Simulation summary

rhombohedral VGe₂Sb(112̄0) surface in R3m, 3.6 Å slab
functional: LDA
E_vac − E_CBM: 4.58 eV

trigonal LaAl₂Pb₂ intermetallic in P3̄m1, (101̄1)-oriented surface, 7.3 Å slab
functional: PBE
surface formation energy: 0.33 J/m^2

rhombohedral AuCu₃OS(112̄0) surface in R3m, 13.1 Å slab
functional: PBE
ionisation energy: 5.12 eV

FeS in P4/nmm
functional: LDA
electronic density of states near the Fermi level (within about 0.4 eV): 0.602 states/eV per atom

tetragonal PtZnAl₄ intermetallic in I422, (100)-oriented surface, 9.2 Å slab
functional: LDA
WF: 4.26 eV

HfNbCN in P-6m2
functional: PBEsol
unit-cell edge length a: 3.103 Å
c: 10.76 Å

CuPt-ordered Ga2AsSb in R3m, Te substituting for Sb, 1 in 7
functional: PBE
electronic density of states near the Fermi level (within about 0.4 eV): 0.115 states/eV per atom

MnZnO3 in R32, Pr substituting for Mn, 1 in 8
functional: PBEsol
substitution energy: -3.40 eV

hexagonal Sr₂AlInSn₂ intermetallic in P6₃mc
functional: PBEsol
excess enthalpy over a mechanical mixture of P63/mmc SrInSn and P63/mmc SrAlSn: 7.837 meV atom⁻¹

tetragonal barium strontium titanium oxide (BaSrTi₂O₆) in P4mm, neutral V_{O} (site 1 of 4), 30-atom supercell, referenced to the pure elements
functional: SevenNet-0 (machine-learned potential)
defect formation energy: 4.99 eV

tetragonal ordered Si₀.₅Sn₀.₂₅Ge₀.₂₅ in P4̄m2
functional: LDA
remark: doubtful: the gap is so narrow that the bands may be crossed or inverted
calculated band gap E_g: 0.14 eV

orthorhombic cobalt palladium germanide (CoPdGe₂) in Pmn2₁, (100)-oriented surface, 6.8 Å slab
functional: PET-OMat-S (machine-learned potential)
surface formation energy: 1.25 J/m^2

hexagonal close-packed Zn
functional: PBE
electronic density of states near the Fermi level (within about 0.4 eV): 0.201 states/eV per atom

hexagonal ordered Hf₀.₅Zr₀.₅ in P6̄m2, neutral V_{Zr}, 36 atoms per supercell
functional: PBE
avg. 1NN radial relaxation around the defect (+ outward, − inward): -0.020 Å
maximum host-atom displacement: 0.043 Å

Na4Mg2SeS3 in Fmm2
functional: PBEsol
arithmetic mean of the Voigt and Reuss shear moduli: 12.48 GPa
Hill-averaged Young's modulus: 32.39 GPa
max. Γ phonon freq. (computed cell): 327.1 cm⁻¹
excess enthalpy over a mechanical mixture of P4̄m2 Na₂MgSe₂ and P4̄m2 Na₂MgS₂: 1.442 meV atom⁻¹
Voigt-Reuss-Hill Poisson ratio ν_VRH: 0.297
longitudinal acoustic velocity (polycrystalline average): 4.569 km s⁻¹

rhombohedral Sb2Te3 in R-3m
functional: r2SCAN+D3(BJ)
volume: 32.7 A^3/atom
measured: volume = 31.97 Å³/atom (302 K, diffraction)